First-principles data

Compound  Symmetry  System  Theory  Remark  Result  experiment
bcc gold  -  -  GGA-PBEsol  -  cell volume per atom 17.1 A^3/atom  Au (Fm-3m): volume = 16.96 Å³/atom (diffraction)
Ni<sub>7</sub>GaP<sub>2</sub> (1 0 0) surface  I4/mmm  slab thickness = 5.4 Å  r²SCAN  -  work function 4.66 eV  -
Ca<sub>2</sub>PbI<sub>6</sub>  P-31m  atomically thin sheet, 3 monolayers  vdW-DF3-opt1  -  ionisation energy 6.56 eV  -
Ta3Mo5  I4/mmm  -  SevenNet-0 (machine-learned potential)  -  bulk modulus B 226 GPa  -
WMoS<sub>2</sub>Se<sub>2</sub>  Pmc2<sub>1</sub>  -  r2SCAN+D3(BJ)  -  calculated band gap E<sub>g</sub> 0.99 eV  WMoS2Se2 (alloy, P63/mmc): optical gap = 1.74 eV (nanostructure, UV-Vis absorbance)
Co3Si  I4/mmm  -  r²SCAN  -  net magnetization 1.07 μB/atom  -
A15 trichromium silicide  -  Co at the Cr position, 1-in-24 replacement  vdW-DF-C09  doubtful: it includes the strain energy of another functional's geometry  substitutional energy 0.63 eV  -
MoCo<sub>2</sub>  P6<sub>3</sub>/mmc  -  GGA-PBEsol  -  frequency of the lowest Γ-point optical mode (negative values denote imaginary frequencies) 71.54 1/cm  -
Sr<sub>5</sub>Ge<sub>2</sub>Si  I4/mcm  neutral vacant Ge site, 32-atom supercell  SG4  -  electronic density of states near the Fermi level (within about 0.4 eV) 0.437 states/eV per atom  -
ZrNi<sub>4</sub>Cu  F-43m  Pd at the Ni position, 1-in-16 replacement  r²SCAN  -  a 6.708 Å; avg. dopant–NN distance (6 neighbors) 2.445 Å; change in cell volume per atom 1.971 %  -
RbKMnF6  F-43m  (110) surface, 11.8 Å film  r²SCAN  -  surface energy per unit area 0.19 J/m^2  -
Ag<sub>3</sub>In<sub>2</sub>GaSe<sub>6</sub>  C2  neutral vacant Se site (site 3 of 6), 24-atom supercell  M05-2X  -  calculated widest DOS gap near the Fermi level E<sub>F</sub> 3.967 eV; calculated E<sub>gap</sub> (HOMO-LUMO) 3.967 eV  -
Co<sub>6</sub>ZrSi<sub>4</sub>  P-6m2  neutral interstitial H, 33-atom simulation cell, with respect to the elemental phases  GGA-PBEsol  -  formation enthalpy 0.26 eV  -
lithium metaaluminate (1 1 0) surface  I4<sub>1</sub>/amd  slab thickness = 5.5 Å  PBEsol+D3(BJ)  -  calculated smallest direct gap 3.950 eV  -
W2TiMoSe8  Pmm2  neutral W interstitial, 24-atom cell, from the pure elements  MS-PBEl  doubtful: it includes the strain energy of another functional's geometry  formation enthalpy 2.81 eV  -
titanium sesquisulfide  P-31c  neutral vacant Ti site (site 3 of 3), Ti-rich limit, 40-atom supercell  DFT-LDA  doubtful: it includes the strain energy of another functional's geometry  formation enthalpy 4.10 eV  -
Ru<sub>3</sub>PtPd<sub>2</sub>Si<sub>3</sub>  Pm  Pb at the Pt position, 1-in-4 replacement  r²SCAN  -  a 6.167 Å; lattice parameter b 3.736 Å; lattice constant c 6.137 Å; avg. dopant–NN distance (12 neighbors) 2.860 Å; change in cell volume per atom 2.849 %  -
CaMg<sub>2</sub>Cu<sub>4</sub> (1 0 0) surface  I4/mmm  slab thickness = 13.1 Å  SG4  -  work function 3.88 eV  -
RuIr<sub>2</sub>Cu<sub>2</sub>Al<sub>4</sub> (1 0 0) surface  I-4m2  slab thickness = 6.1 Å  r²SCAN  -  mean nearest-neighbor separation 2.401 Å; height difference between the highest and lowest nuclei in the film 5.281 Å; shortest interatomic distance 2.308 Å  -
InCu<sub>3</sub>O<sub>2</sub>  Ibam  -  r²SCAN  -  electronic density of states near the Fermi level (within about 0.4 eV) 0.116 states/eV per atom  -
silver tricyanomethanide  Ima2  atomically thin sheet, number of layers: 1  r2SCAN+D4  -  ionisation energy 5.99 eV  -
BaAu<sub>2</sub>Ga<sub>2</sub>  I4/mmm  Pd at the Au position, 1-in-10 replacement  r²SCAN  -  electronic density of states near the Fermi level (within about 0.4 eV) 0.500 states/eV per atom  -
Al<sub>2</sub>B<sub>5</sub>N<sub>7</sub>  R3m  Zn at the B position (site 2 of 5), 5% Zn doping  r²SCAN  -  cell spin magnetic moment 1 Bohr magnetons; largest atomic spin magnetic moment 0.193 Bohr magnetons  -
Hf<sub>4</sub>CN (0 1 0) surface  Cmmm  slab thickness = 3.8 Å  r²SCAN  -  work function 3.69 eV  -
BaYCo<sub>4</sub>P<sub>4</sub>  P4/mmm  -  GGA-PBEsol  -  a 3.715 Å; lattice constant c 10.96 Å; mass per unit volume 6.432 g cm⁻³; mean nearest-neighbor separation 2.375 Å; shortest interatomic distance 2.200 Å  -
Fe<sub>8</sub>Zn  I4/mmm  neutral interstitial B, 27-atom supercell  BEEF-vdW  -  electronic density of states near the Fermi level (within about 0.4 eV) 0.849 states/eV per atom; spin polarization P close to the Fermi level -4.34 %; largest atomic spin magnetic moment 2.359 Bohr magnetons  -
orthorhombic platinum silicide  -  Cu at the Pt position, 1-in-16 replacement  r2SCAN+SOC  doubtful: it includes the strain energy of another functional's geometry  substitutional energy 1.54 eV  -
BaSr<sub>5</sub>Mg<sub>4</sub>  P4/mmm  neutral native Sr interstitial, 40-atom simulation cell, with respect to the elemental phases  r²SCAN  -  formation enthalpy 1.58 eV  -
CaPt<sub>5</sub>Sb  P-1  -  GGA-PBEsol  -  a 5.325 Å; lattice parameter b 5.325 Å; lattice constant c 10.70 Å  -
WPt2Ni  I4/mmm  (100) surface, 7.6 Å film  HSE  doubtful: it includes the strain energy of another functional's geometry  surface energy per unit area 2.64 J/m^2  -
LuB<sub>2</sub>C  Pbam  S at the C position, 1-in-8 replacement  PET-MAD-S 1.6 (machine-learned potential)  -  substitutional energy 1.69 eV  -
ScNbCo<sub>2</sub> (1 1 0) surface  P4/mmm  slab thickness = 6.4 Å  PBEsol+SOC  -  electronic density of states near the Fermi level (within about 0.2 eV) 0.728 states/eV per atom; largest atomic spin magnetic moment 0.503 Bohr magnetons; maximum absolute site-resolved orbital moment m<sub>orb</sub> 0.030 Bohr magnetons  -